Cr2Fe in Cmcm by PET-OMat-S (machine-learned potential) → ΘD (elastic) 522.6 K
Yb4Bi2O in I4/mmm by MACE-MPA-0 (machine-learned potential) → bulk elastic modulus 62 GPa
Sc2O3 (scandium oxide) in P63/mmc, using the Ga2O3 cell parameters by r²SCAN → G_Hill 65.28 GPa, Young's modulus E in the Hill approximation 184.5 GPa, elastic constant C11 519.1 GPa, elastic constant C12 447.9 GPa, elastic constant C13 216.8 GPa; vs lab value: unstrained Sc2O3 (Ia-3): Young's modulus 229 GPa (powder, sonic resonance); unstrained Sc2O3 (cubic, Ia-3): shear modulus 90 GPa (293 K)
NpIr2Ge2 in I4/mmm by r²SCAN+SOC → magnetic moment per atom 0.79 μB per atom
α-Y2Si2O7 in P-1, +0.5% uniaxial strain along [001] by r²SCAN → distance from Y to its farthest first-shell neighbor 2.793 Å, mean transverse normal strain -0.136 %
Ti5Ir in P4/mmm by r²SCAN+D3(BJ)-ATM → density of states within about 0.2 eV of the Fermi energy 1.129 states/eV per atom, ΔE (vs. C2/m phase) 35.65 meV per atom
Mg2ScMoO6 in C2/m by PBEsol+DMFT → largest persistent d-electron local moment in the paramagnet 0.830 μB, largest unscreened (instantaneous) d-shell local moment 1.632 μB
SrCaMgPAs in Cmc21 by r²SCAN → directionally averaged hole effective mass (harmonic mean) 0.524 m₀